Simulation summary

Task: estimate the r2SCAN result for trigonal TaHfSTe3 (space group P3m1) (remark: doubtful: it includes the strain energy of another functional's geometry).
Answer: formation energy per atom -0.80 eV/atom

Task: estimate the r2SCAN result for hexagonal FeMnGe (space group P63/mmc) (pressure: 3 GPa).
Answer: magnetization M 1.91 Bohr magnetons per atom

Q: What does HISS give for monoclinic Zn8Ag3 (space group C2/m)?
A: The electronic density of states near the Fermi level (within about 0.4 eV) is 0.197 states/eV per atom.

Task: estimate the rev-vdW-DF2 result for orthorhombic GaAlNBi (space group Pmn21) (biaxially strained by +2.4% in the (010) plane).
Answer: electronic density of states near the Fermi level (within about 0.2 eV) 0.302 states/eV per atom and mean in-plane normal stress in the tension-positive convention 3.241 GPa

Q: What does DD-RSH-CAM give for triclinic C7H3ClN2O2 (space group P-1) (uniaxial [010] strain of +1.6%)?
A: The computed direct gap E_g,dir is 5.764 eV.

Task: estimate the PBEsol result for orthorhombic Zn2Ba3Ge2 (space group Immm).
Answer: lowest zone-centre optic mode frequency (negative when imaginary) 45.86 cm⁻¹

Task: estimate the HSE06 result for monoclinic Y3Li2SrS6 (space group C2/m).
Answer: electronic density of states near the Fermi level (within about 0.4 eV) 0.210 states/eV per atom, isotropic shear modulus μ (Hill approximation) 36.21 GPa, polycrystalline Young's modulus (Hill) 89.81 GPa, polycrystalline Poisson's ratio ν (Hill average) 0.240, polycrystalline longitudinal elastic wave velocity v_l 5.453 km/s and polycrystalline transverse sound velocity 3.189 km/s

Q: What does r2SCAN+rVV10 give for trigonal Ag2PbC2O6 (space group P-3)?
A: The lattice parameter a is 5.473 Å, the unit cell dimension c is 5.954 Å, the mass per unit volume is 5.836 g/cm^3 and the mean nearest-neighbour distance is 1.583 Å.

Task: estimate the PBEsol result for tetragonal In4PSb3 (space group I-42m) (keeping the In4AsSb3 lattice).
Answer: isotropic shear modulus μ (Hill approximation) 22.40 GPa, polycrystalline Young's modulus (Hill) 57.00 GPa, elastic modulus C11 62.12 GPa, elastic modulus C12 31.46 GPa, elastic modulus C13 31.54 GPa and elastic modulus C33 61.96 GPa

Task: estimate the PBEsol result for CuInNiSn2 (space group P3m1) (on the lattice of CuAuNiSn2).
Answer: electronic density of states near the Fermi level (within about 0.2 eV) 0.374 states/eV per atom

Task: estimate the r2SCAN result for monoclinic Al4CdSbAs3Se (space group Pm) (biaxially strained by +1.5% in the (100) plane).
Answer: average volume per atom 25.7 Å^3/atom

Task: estimate the LAK result for V2Cr3 (space group I4/mmm) (-2% biaxial strain in the (001) plane).
Answer: electronic density of states near the Fermi level (within about 0.2 eV) 0.641 states/eV per atom

Q: What does PBE+U give for hexagonal NiAg6O4 (space group P63mc)?
A: The largest single-site spin moment (m_max) is 1.950 μ_B.

Task: estimate the OFR2 result for Cu2NiAl2B2 (space group Cmmm) (remark: doubtful: it includes the strain energy of another functional's geometry).
Answer: formation energy per atom -0.04 eV/atom

Task: estimate the r2SCAN+D3(BJ) result for monoclinic C4H9N7 (space group P21/m) (pressure: 6 GPa).
Answer: maximum first-shell bond length around hydrogen 1.075 Å and relative change in volume ΔV/V_0 -19.35 %

Task: estimate the HSE12s result for ilmenite-type calcium stannate.
Answer: computed VBM–CBM gap 5.06 eV
Experimentally, it has a band gap of 4.4 eV (powder, optical absorption).

Q: What does r2SCAN give for tetragonal NiFeCaSi2 (space group I-4m2) (biaxially strained by -3% in the (001) plane)?
A: The electronic density of states near the Fermi level (within about 0.2 eV) is 0.382 states/eV per atom, the E(ε) − E(0) is 23.65 meV atom⁻¹ and the mean in-plane normal stress in the tension-positive convention is -8.536 GPa.

Task: estimate the PET-OMat-S (machine-learned potential) result for tetragonal Al3Fe4 (space group I4/mmm).
Answer: average volume per atom 12.5 Å^3/atom

Task: estimate the r2SCAN result for cubic antiperovskite SnBa3O.
Answer: lattice parameter a 5.467 Å, mass per unit volume 5.556 g/cm^3, mean nearest-neighbour distance 2.960 Å, min. Sn–1NN distance 3.866 Å and maximum first-shell bond length around tin 3.866 Å
When it is measured, a = 5.448 Å (diffraction).

Task: estimate the PBEsol result for a freestanding sheet of niobium dioxide.
Answer: mean nearest-neighbour distance 2.061 Å, height difference Δz between the highest and lowest atoms 2.187 Å, lattice parameter a 3.027 Å and average distance from the Nb site to its 6 nearest neighbors 2.061 Å

Task: estimate the PBEsol+DMFT result for Fe2P (space group I4/mcm).
Answer: maximum long-time d-shell magnetic moment in the paramagnetic phase 0.902 μ_B, max. instantaneous d moment 1.896 μ_B and quasiparticle mass enhancement factor m*/m_b 2.369

Q: What does r2SCAN give for orthorhombic Si8C2SnGe5 (space group Fmm2) ([100], [010] shear strain component = +2.25%)?
A: The mean nearest-neighbour distance is 2.264 Å, the min. Ge–1NN distance is 2.341 Å and the maximum first-shell bond length around germanium is 2.364 Å.

Q: What does HSE06+D3 give for monoclinic C18Br2F10N2S2 (space group P21/c) (pressure: 8 GPa)?
A: The maximum first-shell bond length around fluorine is 1.330 Å and the relative change in volume ΔV/V_0 is -24.00 %.

Task: estimate the HSE06 result for triclinic GaAlIn2Se4 (space group P1) ((010) biaxial strain, ε_∥ = +1.6%, ε_⊥ = 0).
Answer: computed VBM–CBM gap 0.82 eV